## cubic Laves phase LaAl2 in Fd-3m
BEEF-vdW results
B$_0$: 69 GPa
experimental value: bulk modulus 69 GPa

## Li2O in Fm-3m
r²SCAN+D4 results
B$_0$: 88 GPa
experimental value: bulk modulus 89 GPa (room temperature or extrapolated to static limit)

## LiF, using the r²SCAN-relaxed structure
RPA results
B$_0$: 78 GPa
experimental value: bulk modulus 69.9 GPa (4.2 K)

## wurtzite InN in P63mc
SCAN results
B$_0$: 140 GPa
experimental value: bulk modulus 125.5 GPa (wurtzite, X-ray diffraction)

## triclinic CuWO$_4$
PBE0 results
B$_0$: 102 GPa
experimental value: bulk modulus 139 GPa

## CTGS (Ca$_3$Ga$_3$TaSi$_2$O$_{14}$)
vdW-DF3-opt2 results
B$_0$: 108 GPa

## CaCu5-type LaNi$_5$
r²SCAN+rVV10 results
B$_0$: 152 GPa
experimental value: bulk modulus 137.4 GPa (ultrasound)

## PbFeO(BO$_3$) in Pnma, #62
PBE, Reuss's bound, as under hydrostatic pressure results
B$_0$: 28 GPa

## EuIrGe$_3$ in I4mm, #107
PBE0 results
B$_0$: 98 GPa
experimental value: bulk modulus 100 GPa (powder, 295 K, synchrotron XRD to 38 GPa in neon)

## K$_2$Ca(CO$_3$)$_2$ in R$\bar{3}$m, #166
PBE+D3 results
B$_0$: 49 GPa
experimental value: bulk modulus 46.9 GPa (single crystal, 295 K, single-crystal and powder synchrotron XRD in a diamond anvil cell)

## monoclinic InNbO$_4$
AM05 results
B$_0$: 171 GPa
experimental value: bulk modulus 179 GPa (wolframite)

## CaFeSi2O6 in C2/c
B3LYP, Reuss's bound, as under hydrostatic pressure results
B$_0$: 86 GPa
experimental value: bulk modulus 120 GPa (hedenbergite, single crystal, 298 K, adiabatic)

## Nb in Im-3m
r²SCAN+D4 results
B$_0$: 178 GPa
experimental value: bulk modulus 170.2 GPa (300 K)

## AlB2-type MgB$_2$ in P6/mmm, #191
rVV10 results
B$_0$: 147 GPa
experimental value: bulk modulus 142.5 GPa (ceramic, resonant ultrasound spectroscopy)

## CaPtO3 in Cmcm
revPBE+D3 results
B$_0$: 157 GPa

## rock-salt CaTe in Fm-3m
revPBE results
B$_0$: 34 GPa
experimental value: bulk modulus 41.8 GPa (rocksalt)

## Nb$_2$CAs MAX phase
PBE results
B$_0$: 206 GPa
experimental value: bulk modulus 224 GPa (295 K, synchrotron X-ray diffraction in a diamond anvil cell to 41 GPa)

## frankdicksonite (BaF$_2$)
revPBE results
B$_0$: 47 GPa
experimental value: bulk modulus 58.1 GPa (298 K, ultrasonic pulse superposition)

## perovskite KZnF3 in Pm-3m
B3LYP results
B$_0$: 75 GPa
experimental value: bulk modulus 77.6 GPa (from measured elastic constants)

## rock-salt ZrN in Fm-3m
revPBE+D3 results
B$_0$: 267 GPa
experimental value: bulk modulus 216 GPa (single crystal, from measured single-crystal elastic constants)

## delafossite CuCrO$_2$
PBEsol, Reuss's bound, as under hydrostatic pressure results
B$_0$: 132 GPa
experimental value: bulk modulus 156 GPa (delafossite, powder, 298 K, 3rd-order Birch-Murnaghan fit, high-pressure XRD)

## C-type Lu$_2$O$_3$
rev-vdW-DF2 results
B$_0$: 162 GPa
experimental value: bulk modulus 161 GPa (powder, sonic resonance)

## half-Heusler ZrNiSn
RPBE results
B$_0$: 114 GPa

## Be$_4$B in P4/nmm, #129
LDA results
B$_0$: 148 GPa
experimental value: bulk modulus 123 GPa (298 K, adiabatic)

## EuB$_6$ in Pm$\bar{3}$m, #221
PBEsol results
B$_0$: 159 GPa
experimental value: bulk modulus 139 GPa (powder, 295 K, synchrotron X-ray diffraction to 30 GPa in neon)

## spinel ZnGa$_2$O$_4$ in Fd$\bar{3}$m, #227
PBEsol results
B$_0$: 187 GPa
experimental value: bulk modulus 233 GPa (spinel)

## Tl3AsSe3 in R3m
r²SCAN+rVV10 results
B$_0$: 25 GPa

## zinc-blende AlP in F-43m
HSE06 results
B$_0$: 90 GPa
experimental value: bulk modulus 95 GPa

## hexagonal close-packed Lu
MS2 results
B$_0$: 52 GPa
experimental value: bulk modulus 47.6 GPa (hcp)

## TiFe in Pm-3m
OFR2 results
B$_0$: 211 GPa

## 1T-VSe2 in P-3m1
PBE+U results
B$_0$: 13 GPa
experimental value: bulk modulus 46.5 GPa (1T trigonal, 300 K, high-pressure powder x-ray diffraction)

## B2 TiNi in Pm-3m
HSE06 results
B$_0$: 154 GPa
experimental value: bulk modulus 140 GPa (B2)